Simulation summary

At the DD-RSH-CAM with spin-orbit coupling level, Al2SiTe (space group P-4m2) shows a calculated DD-RSH-CAM minimum direct gap minus fundamental gap of 0.91 eV.
According to DFT-r2SCAN, a CaHg₃Sn(100) slab (space group Pm3̄m, cubic) has a surface energy of 0.45 J/m2.
At the r²SCAN, from the optical spectrum level, Th₂ZnGa₃ (space group Fmmm, orthorhombic) (wavelength: 633, thickness: 10) shows an ω_p,intra of 3.08 eV.
According to DFT-r2SCAN, the (11-1) surface of LiNdO2 (space group P21/c) (remark: 4f levels left out) has a valence band maximum below the vacuum level of 4.24 eV.
At the DFT-r2SCAN level, interstitial sulfur in Hf₂MoC₃ (space group P3̄m1, trigonal) (remark: with one C atom pushed out of its site, with the framework broken) shows a binding energy of a single interstitial S atom of -2.06 eV.
At the G0W0 from r²SCAN level, GaAsSe₃ (space group Cmc2₁, orthorhombic) shows a calculated G₀W₀ quasiparticle band gap of 1.61 eV.
At the DFT-r2SCAN level, SrSb₂O₄ (space group C2/m, monoclinic) shows an ε_elec from r2SCAN of 4.04.
When TaSn2 (Fddd) is measured, the volume is 22.04 Å³/atom (diffraction). According to DFT-r2SCAN, TaSn₂ (space group Fddd, orthorhombic) has a volume per atom of 22.4 Å^3/atom.
According to DFT-r2SCAN, Rb₂Ag₂ZrS₄ (space group C222, orthorhombic) has an ε_elec from r2SCAN of 4.41.
According to HSEsol, Rb₈Na₁₆NbSb₇Se₃₂ (space group I4̄2m, tetragonal) has a volume per atom of 31.3 Å^3/atom.
At the DFT-r2SCAN level, the (10-11) surface of Mo4N3 (space group P63/mmc) shows an electron work function of 4.75 eV.
At the G0W0 with spin-orbit coupling level, Cd₂ZnS₃ (space group Imm2, orthorhombic) shows a calculated VBM–CBM gap of 2.61 eV.
At the RPBE level, the (110) surface of BaIr2Si2 (space group P21/c) shows an adsorption energy of atomic carbon at the GGA-RPBE level of 2.97 eV.
At the r²SCAN+rVV10 level, TlAc4Te3 (space group I4/mmm) shows a formation energy of -1.51 eV atom⁻¹.
At the DFT-r2SCAN level, Au₂TlBi₂ (space group C2/m, monoclinic) shows a net spin moment of 0.00 μ_B/atom.
According to r²SCAN+rVV10, ZrSnO₄ (space group P2/c, monoclinic) has a calculated density of 6.26 g cm⁻³, an energy relative to competing phases of 43 meV atom⁻¹ and a cohesive energy of 6.31 eV atom⁻¹.